Computed values

At the PBE+D3(BJ) level, neutral Al on the Cu site in CuAl (space group C2/m, #12) (36-atom cell, Al-rich) (remark: doubtful: it includes the strain energy of another functional's geometry) shows a defect formation energy of -0.4 eV. At the GGA-PBE level, a (100) surface slab of RuWO₄ (about 10 Å thick ({110} on the underlying tetragonal axes), with Se for the outermost O) shows a net magnetization of 0.1 Bohr magnetons per atom. At the r²SCAN level, the (10-10) surface of AgCu2 (space group P-3m1) (7.0 Å film) shows a work function φ of 4.5 eV. At the r²SCAN level, LiAg3O2 (space group R-3m) shows an elastic stiffness constant C44 of 6.18 GPa. According to GGA-PBE, a substitutional Pb impurity at the Na site in Pd₃NaO₄ (space group Pm3̄n, #223) (1 in 4) has an a-axis length of 5.790 angstrom and a volume change per atom of 3.291 %. According to GGA-PBE, α-germanium has a cell volume per atom of 24 Å3/atom. In the lab, it shows a volume of 22.63 Å³/atom (diffraction). According to GGA-PBE, zinc-blende SiGe (110) (space group F4̄3m, #216) (9.9 Å film, hydrogen-capped) has an excess energy per unit surface area vs. the bulk and free H₂ molecules of 0.215 J/m². At the GGA-PBEsol level, the (001) surface of HfZr2N3 (space group Immm) (4.8 Å film) shows a work function φ of 3.2 eV. At the GGA-PBE level, SrBaF₂I₂ (space group Imma, #74) shows a mean bond length at the Sr site for 4-fold coordination of 2.512 angstrom. At the vdW-DF2 level, a two-dimensional (2D) nanosheet of Ga₂TeSe (remark: doubtful) shows an ionization potential (IP) of 5.0 eV. According to r2SCAN+D3(BJ), Al₄P₂S₃ (space group P6̄m2, #187) (remark: doubtful: it includes the strain energy of another functional's geometry) has a formation enthalpy of -0.6 eV atom⁻¹. According to GGA-PBEsol, Pt₃Zn₂La (space group Cmmm, #65) has an electronic DOS in a window of about ±0.4 eV centered on the Fermi energy of 0.445 states/eV per atom and a LaZn₅–LaPt₅ mixing energy (P6/mmm endmembers as reference) of -208.2 meV atom⁻¹. At the GGA-PBEsol level, the (010) surface of K2BiSbTe4 (space group C2/m) (4.5 Å film) shows a surface energy of 0.2 J/m². At the LDA level, MoWSTe₃ (space group C2/m, #12) shows a harmonic mean of the directional hole effective masses of 2.093 m₀. At the GGA-PBE level, InGaAl2O6 (space group R3) shows an a-axis length of 5.054 angstrom and a cell length c of 13.74 angstrom. According to PET-OMat-S (machine-learned potential), the (100) surface of LiMnAsO4 (space group I-4) (10.0 Å film) has a surface energy of 0.6 J/m².